DFT results

Task: estimate the AM05 result for IrCu3 (Pmmm).
Answer: vt (polycrystal) 2.221 km s⁻¹ and θD from elastic constants 323.5 K

Q: What does HSE06 give for cubic Sr2Sn (Fm-3m)?
A: The computed energy band gap is 0.9 eV.

Q: What does r2SCAN+D3(BJ) give for trigonal Sb5AsP6 (P31m)?
A: The density ρ is 4.490 g/cm^3, the mean nearest-neighbour (NN) spacing is 2.502 Å, the lattice parameter a is 6.359 Å, the lattice constant c is 9.183 Å, the average bond length from As to its 3 closest atoms is 2.382 Å and the average bond length from Sb to its 3 closest atoms is 2.568 Å.

Q: What does PET-OMat-S (machine-learned potential) give for Pt9Al2In (P-3m1) (remark: without LO-TO splitting)?
A: The ω_max(Γ) is 226 cm^-1.

Task: estimate the r2SCANh+SOC result for Ag3VS3Se (R3m).
Answer: computed smallest valence-to-conduction band gap at the same k-point 1.710 eV

In the lab, unstrained RuB2 (Pmmn) shows a volume of 8.97 Å³/atom (diffraction).
Q: What does vdW-DF-cx give for orthorhombic RuB2 (Pmmn) (+1% (100) biaxial strain)?
A: The cell volume per atom is 9 Å³ per atom.

Q: What does HSE06 give for MgScIrCu (F-43m) (remark: without LO-TO splitting)?
A: The ω_max(Γ) is 298 cm^-1.

Task: estimate the TASK result for trigonal Y2O2Te (P-3m1).
Answer: computed energy band gap 1.9 eV

Task: estimate the r²SCAN result for tetragonal Mn2RhGe (P4/mmm).
Answer: net magnetic moment μ 1.9 μ_B/atom

Q: What does PBEsol give for tetragonal HfZrZn2Cu2Al2 (P-4m2)?
A: The compression modulus is 128 GPa.

Task: estimate the DD-RSH-CAM result for tetragonal ordered MgSe0.5Te0.5 (I-42d) (P = 1.5 GPa).
Answer: computed energy band gap 3.8 eV

Q: What does TASK give for trigonal Sc3GaAl2N6 (P-3m1)?
A: The electron effective mass m* is 0.43 m_e.